DFT results

NiTi$_2$ (space group Cmcm), (110) surface, 8.5 Å thick film / LDA / theoretical E$_g$ 0.00 eV
Pb$_2$SeTe (space group I4$_1$/amd), (100) surface, 6.3 Å thick film / HSE06 / theoretical E$_g$ 1.68 eV; vs measured: bulk PbSe0.5Te0.5 (alloy, Fm-3m): band gap = 0.3 eV (300 K, optical gap)
CaLa2Ni2 (space group Cmmm) / HSE06 / theoretical E$_g$ 0.00 eV
MoPt$_2$ (space group Immm), (100) surface, 6.9 Å thick film / HSEsol+SOC / theoretical E$_g$ 0.00 eV
HgTe$_2$Zn (space group I-42d) / HSE12s / theoretical E$_g$ 1.08 eV
CsRbTe$_3$ (space group Cmc2$_1$) / HSE06 / theoretical E$_g$ 1.30 eV
Hf$_2$Pt$_2$S$_3$Se$_5$ (space group Cm), freestanding sheet, 1L / LDA / theoretical E$_g$ 0.48 eV
CrMo$_2$N$_4$Ru (space group P-3m1), (10-10) surface, 9.7 Å thick film / HISS / theoretical E$_g$ 0.00 eV
P$_4$Pd$_2$Sr (space group I4/mmm) / HISS / theoretical E$_g$ 0.00 eV
Sn2PtSe6 (space group C2/m), sheet, 2 layers / HISS+SOC / theoretical E$_g$ 1.76 eV
Zn$_3$Zr$_2$ (space group P4/mbm) / PBEsol / theoretical E$_g$ 0.00 eV
NiAuSn6 (space group C2/m), (110) surface, 9.9 Å film / HSE06 / theoretical E$_g$ 0.00 eV
PdAu4Ag3 (space group I4/mmm), (100) surface, 8.1 Å film / HSE06 / theoretical E$_g$ 0.00 eV
B$_5$N$_4$P (space group I-4), (100) surface, 9.0 Å thick film / LDA / theoretical E$_g$ 1.37 eV
CuMgS$_2$ (space group P3m1), (11-20) surface, 3.8 Å thick film / r2SCAN / theoretical E$_g$ 0.00 eV
CGe$_4$Sn$_3$ (space group P3m1), (11-20) surface, 4.0 Å thick film / HISS / theoretical E$_g$ 0.00 eV